crystal & space group & theory & formation energy [eV per atom] & experiment \\
\hline
TaCoSi & Pnma & GGA-PBEsol & -0.80 & - \\
KS9 & C2 & r2SCAN+rVV10 & -0.22 & - \\
MgIn$_{10}$Se$_{10}$S$_6$ & R3m & r2SCAN+rVV10 & -0.75 & - \\
Si$_{15}$AsSe$_{16}$S$_{16}$ & P1 & vdW-DF3-opt2 & -0.47 & - \\
CsSc3Th2Se6 & R-3m & r²SCAN & -1.76 & - \\
Hf$_5$In$_2$B$_8$ & P$\bar{6}$m2 & r²SCAN & -0.88 & - \\
Ti$_3$C$_2$O & P$\bar{3}$m1 & r²SCAN & -1.65 & - \\
NaBiO3 & R-3c & HSE & -1.09 & - \\
K$_2$MgP$_2$S$_6$ & P2$_1$/c & r2SCAN+rVV10 & -1.04 & - \\
TlAs & P4/nmm & r2SCAN+rVV10 & 0.26 & - \\
anti-Th3P4-type Gd$_4$Sb$_3$ & - & r2SCAN+rVV10 & -1.25 & formation enthalpy -811.8 kJ/mol, or -1.202 eV/atom (powder, 300 K, calorimetry) \\
Sn4GeO5 & P4/n & r²SCAN & -1.30 & - \\
Au$_4$Ge$_3$P$_5$ & P1 & r²SCAN & -0.14 & - \\
PdSiSe$_3$ & P42$_1$2 & rev-vdW-DF2 & -0.33 & - \\
Ba$_3$PdV$_4$(PO$_4$)$_8$ & C2/m & r2SCAN+U & -2.61 & - \\
BaCN2 & R-3m & HSEsol & -0.86 & BaCN2 (phase not stated): formation enthalpy -266.9 kJ/mol, or -0.6916 eV/atom \\
WAs6O12 & R-3 & r²SCAN & -1.40 & - \\
HfZn & R-3m & r²SCAN & -0.23 & - \\
Ba$_7$Pt$_5$ & C2/m & r²SCAN & -0.77 & - \\
Y$_4$Rh$_3$O$_4$(OH)$_2$Se$_2$S$_2$ & P$\bar{3}$m1 & r2SCAN+D4 & -2.22 & - \\
Cs$_2$Ca$_2$BiSb & P4/nmm & r2SCAN+rVV10 & -0.98 & - \\
fcc rhodium & - & r²SCAN & 0.00 & - \\
Te16O33 & P1 & r2SCAN+rVV10 & -1.08 & - \\
BiAl3Te6 & P-31c & r²SCAN & -0.48 & - \\
Sr$_3$As$_2$S$_6$ & P2$_1$/c & optB86b-vdW & -1.33 & - \\
BaCa$_8$Y$_4$Hf$_{16}$Cu$_6$Te$_{12}$Se & P4/mmm & r²SCAN & -1.02 & - \\
CaTa$_2$F$_{12}$ & P2$_1$ & r2SCAN+rVV10 & -3.68 & - \\
BaCoAl4 & Pmma & r²SCAN & -0.34 & - \\
Sr2ZnO2Cl2 & I4/mmm & r²SCAN & -2.56 & - \\
Nb5H4S2 & I4/mmm & GGA-PBEsol & -0.52 & - \\
Ta$_{13}$W$_6$Tl & P4/nmm & GGA-PBEsol & -0.02 & - \\
K$_2$LaSb$_4$O$_{12}$Cl & R$\bar{3}$ & r2SCAN+rVV10 & -2.03 & - \\